Computed values

Task: estimate the r2SCAN meta-GGA result for monoclinic Mo1 O7 Te2 in P2_1/c.
Answer: density 5.13 g/cm³, energy above competing phases -9 meV/atom and cohesive energy 4.48 eV/atom

Q: What does r2SCAN+rVV10 with independent particles and HSE06's gap give for rhombohedral Ga1 S1 in R-3m?
A: The electronic permittivity by independent particles is 6.14, the spread of the onset of absorption between polarisations is 1.08 eV, the limiting solar efficiency of a film 500 nm thick is 6.6 % and the absorption coefficient at 589 nm is 0.00 per μm.
In experiments on Ga1 S1 (beta, hexagonal layered, P63/mmc), the electronic permittivity is 6.54 (single crystal, in the basal plane, 300 K, refractive index dispersion from transmission and reflection).

Q: What does GGA-PBEsol give for orthorhombic B3 Ga2 Mo3 Zn1 in Cmcm?
A: The mean linear thermal expansion at 300 K in the full quasi-harmonic approximation by PBEsol is 8.9 10⁻⁶/K and the share of the other modes' expansion at 300 K that stiffening modes cancel, by PBEsol is 0.0 %.

Q: What does r2SCAN+rVV10 give for rhombohedral Li3 Pb1 Sb3 Te7 in R3?
A: The net moment is 0.0 μB per atom.